## MnW3Fe2B4 in Amm2
PBEsol+DMFT results
largest lasting moment of a d shell in the paramagnet: 1.403 μB
largest instantaneous moment of a d shell: 2.331 μB
mass enhancement of the quasiparticles: 2.982

## ordered Cd0.25Hg0.25Zn0.5Se0.875S0.125 in Pm
vdW-DF results
remark: doubtful: it includes the strain energy of another functional's geometry
energy of mixing from CdHgZn2S4 and CdHgZn2Se4 in the R3m structure: -2.538 meV/atom

## intermetallic Y6RhIn2 in P-62m, neutral In interstitial, 27 atoms per supercell
DFT (PBEsol) results
density of states within about 0.4 eV of the Fermi level: 1.107 states/eV per atom

## Gd2CuPtAl8Ge4 in C2/m
r2SCAN meta-GGA results
volume: 19.3 Å³/atom

## K2TiSnO6 (potassium titanium tin oxide) in P4mm, As on the Sn site, substituted fraction x = 1/4
r2SCAN meta-GGA results
remark: doubtful
substitution energy: -1.46 eV

## CsKAgSb (cesium potassium silver antimonide) in P2_1/m, neutral Sb interstitial, 32 atoms per supercell
r2SCAN+rVV10 results
calculated widest gap near the Fermi level: 0.604 eV
calculated gap between filled and empty levels: 0.045 eV

## Rb2K2OBr2 in I4/mmm
SCAN0 results
calculated widest gap near the Fermi level: 3.000 eV
calculated gap between filled and empty levels: 3.000 eV

## Sc3Sb2S(11-20) slab in P-3m1, 3.9 Å thick layer
DFT (PBEsol) results
surface energy: 0.95 J/m2

## 2H-niobium(IV) selenide in P6_3/mmc, Br on the Se site, substituted fraction x = 1/16
rVV10 results
density of states within about 0.4 eV of the Fermi level: 0.660 states/eV per atom

## ordered Hf2.5Zr0.5C2N in C2/m
SevenNet-l3i5 (machine-learned potential) results
volume: 12.4 Å³/atom

## Sc2Nb3C4 (scandium niobium carbide) in C2/m
PET-OMAD-S (machine-learned potential) results
shear modulus (Hill average): 116.9 GPa
Young's modulus (Hill average): 288.9 GPa
Poisson's ratio (Hill average): 0.235
longitudinal speed of sound in a polycrystal: 7.466 km/s
transverse speed of sound in a polycrystal: 4.392 km/s
elastic Debye temperature: 621.5 K

## MgTi2O4 (magnesium titanium oxide) in Cmcm
HSE06 hybrid DFT results
calculated band gap: 0.00 eV

## TiV2WN2 (titanium vanadium tungsten nitride) in Imm2, (100) surface, 7.9 Å thick layer
DFT (PBEsol) results
calculated band gap: 0.00 eV

## B11 TiAu in P4/nmm, Pd substituting for Au, 1 in 16
r2SCAN+SOC results
remark: doubtful: it includes the strain energy of another functional's geometry
substitution energy: -0.17 eV

## ZrRhAs (zirconium rhodium arsenide) in F-43m, (110) surface, 6.4 Å thick layer
PET-OMat-S (machine-learned potential) results
surface energy: 1.57 J/m2

## V2B3 in Cmcm
r2SCAN meta-GGA results
lattice constant a: 3.025 Å
lattice constant b: 18.35 Å
lattice constant c: 2.972 Å
density: 5.408 g/cm³
mean distance to the nearest neighbour: 1.940 Å
mean distance from B to its 2 nearest neighbours: 1.740 Å
experiment: a = 3.06, b = 18.429, c = 2.984 Å (diffraction, on the paper's own axes)

## intermetallic Hf2Pt3Pd in P4mm
HSE12s results
calculated band gap: 0.00 eV

## CaMgAu2, (10-10) film, about 9 Å thick (on the ordered crystal's own axes), with Pd for the outermost Au
r2SCAN meta-GGA results
calculated band gap: 0.00 eV

## barium zinc oxysulfide (BaZnOS) in Pca2_1, (100) surface, 12.5 Å thick layer
sX-LDA results
ionization potential: 4.91 eV

## Ca2Ag3AuGe2S4Se4 in P2
PBEsol+D3(BJ) results
remark: doubtful: it includes the strain energy of another functional's geometry
formation energy: -0.60 eV/atom

## MoCo2Pt, (100) film, about 7 Å thick, with Rh for the outermost Co
HSE06 hybrid DFT results
density of states within about 0.2 eV of the Fermi level: 0.450 states/eV per atom
spin polarisation near the Fermi level: -13.93 %
largest spin moment on one atom: 2.109 μB

## ordered GaTe0.5Se0.25S0.25 in Pm
HSE06+D3 results
volume: 27.3 Å³/atom

## ZrGa2-type Al2Ti, Pt on the Al site (site 1 of 3), substituted fraction x = 1/24
optPBE-vdW results
density of states within about 0.4 eV of the Fermi level: 0.506 states/eV per atom

## Mg3Zn4O7 (magnesium zinc oxide) in C2
r2SCAN meta-GGA results
lattice constant a: 10.14 Å
lattice constant b: 4.562 Å
lattice constant c: 7.226 Å